DFT results

V₃Nb₂ZrN₆ (space group P3m1, #156), +2% uniaxial deformation along [0001] by PBE → strain averaged over the two transverse directions -0.412 %
AlInAsSb (space group Pmm2, #25), +2.4% biaxial (001) strain at constant perpendicular cell length by PET-MAD-S 1.6 (machine-learned potential) → wavenumber of the lowest-lying optical phonon at the Brillouin zone centre (negative if imaginary) 63.30 cm-1
PdPt₂TiSi₄ (space group Pm, #6) by PET-OMat-S (machine-learned potential) → atomic volume 15.4 Å³/atom
MoSeTe (space group P6₃mc, #186) by PBE+D3(BJ) → crystal density 7.683 g/cc, avg. NN distance rNN 2.596 Å
In₂Sb₂S₃Te₃ (space group Cm, #8) by PET-OMat-S+D3(BJ) (machine-learned potential) → GH 15.14 GPa, VRH-averaged elastic modulus E 39.79 GPa
BiSbSe₂Te (space group R3m, #160) by PBE+D3(BJ) → c13 26.71 GPa, c33 49.21 GPa, c44 31.15 GPa, polycrystalline Poisson's ratio ν (Hill average) 0.242
Pt2CuAl (space group P4/mmm), +1.5% uniaxial strain along [110] by PBEsol → atomic volume 13.7 Å³/atom
alpha′-InAg₃ (space group Pm3̄m, #221) by revPBE (remark: doubtful) → DOS within ~0.2 eV of EF 0.323 states/eV per atom
GaNaSSe (space group P3m1, #156) by PBE+D3 (remark: doubtful: it includes the strain energy of another functional's geometry) → ΔHf -0.28 eV/atom
ZnGeN₂ (space group P2₁/c, #14) by PBEsol → total (electronic + ionic) dielectric constant 10.2
hexagonal GaN, +2% uniaxial deformation along [11̄00] by PBEsol → a-axis length 3.225 Å, c-axis length 5.166 Å, crystal density 6.057 g/cc, avg. NN distance rNN 1.951 Å, min. Ga–1NN distance 1.951 Å, maximum distance from Ga to its first-shell neighbors 1.960 Å [observed: unstrained GaN (hexagonal, P63mc): a = 3.19, c = 5.19 Å, density 6.1 g/cm³ (293 K)]
Ga₇As₆Sb (space group I4̄m2, #119), biaxially strained by -1.6% in the (001) plane by PBEsol → atomic volume 23.1 Å³/atom
NaOH (space group Pbcm, #57) by PBE → energy relative to the Cmcm phase 7.52 meV atom⁻¹
Zr2CoGa8 (space group P4/mmm) by PBE → largest single-site spin moment (m_max) 0.000 μ_B
AlInMgO₄ (space group R3m, #160) by PBEsol → θD^el 552.8 K
orthorhombic SiS2 (space group Ibam) by PBE+D3(BJ) → atomic volume 23.7 Å³/atom [observed: volume 24.96 Å³/atom (diffraction)]
CePdGa6 (space group P4/mmm) by PBE → ΔHf -0.48 eV/atom
WFe₇ (space group Im3̄m, #229), shear strain of +2.25% between the [110] and [001] directions by PW91 → calculated VBM–CBM gap 0.00 eV
In2CuSn (space group Fm-3m) by PBEsol → crystal density 7.716 g/cc, avg. NN distance rNN 3.065 Å, a-axis length 7.078 Å, average nearest-neighbor distance at the 8-coordinate In site 3.065 Å
AlInB₂N₄ (space group Pm, #6), biaxially strained by +3% in the (010) plane by r2SCAN → atomic volume 10.8 Å³/atom
rock-salt RbCl (space group Fm-3m), on the lattice of KCl by GW (G₀W₀@LDA) → calculated direct band gap 8.041 eV [observed: unstrained RbCl (NaCl type, Fm-3m): band gap 8.2 eV]
B1 RbF by LDA → atomic volume 20.0 Å³/atom [observed: volume 22.43 Å³/atom (diffraction)]
pyrite-type PdS₂ by PBE → atomic volume 17.6 Å³/atom [observed: PdS2 (Pbca): volume 18.99 Å³/atom (diffraction)]
ZnMgO₂ (space group R3m, #160), pressure: 3 GPa by HSE06@PBE → calculated direct band gap 3.424 eV [observed: ZnMgO2 (alloy, P63mc): band gap 4.5 eV (film)]
Ni₂YP₂ (space group I4/mmm, #139) by PBEsol → a-axis length 3.829 Å, c-axis length 9.306 Å, crystal density 6.531 g/cc, avg. NN distance rNN 2.385 Å [observed: a = 3.859, c = 9.332 Å (powder)]
SnNbS₄, free-standing 2D crystal, uniaxially strained in-plane by +1.5%, normal to a shortest lattice vector, remaining dimensions unchanged by LDA → vacuum work function 5.91 eV
ZnCd₄MgS₆ (space group P3m1, #156), biaxially strained by +1.2% in the (101̄0) plane by GLLB-SC → conduction-band effective mass 0.20 mₑ
GaIn₄PAs₄ (space group I4mm, #107), biaxially strained by +0.75% in the (001) plane by PET-OMat-S (machine-learned potential) → atomic volume 22.9 Å³/atom
L10 GaMn (space group P4/mmm, #123), pressure: 6 GPa by PBE → wavenumber of the lowest-lying optical phonon at the Brillouin zone centre (negative if imaginary) 198.7 cm-1
SnHfNb2S8 (space group P3m1) by PBE+D3(BJ) → DOS within ~0.4 eV of EF 0.331 states/eV per atom
Pb₄V₆HoSi₂ (space group P6/mmm, #191) by PBE → ΔHf -0.10 eV/atom
trigonal Se by PBEsol (remark: doubtful: it relaxed to a cell whose proportions differ from the given one's by over 8%) → c33 103.7 GPa, c44 38.69 GPa, polycrystalline Poisson's ratio ν (Hill average) 0.225 [observed: C33 83.6 GPa (single crystal), C44 14.9 GPa (hexagonal, single crystal, 300 K), Poisson's ratio 0.27]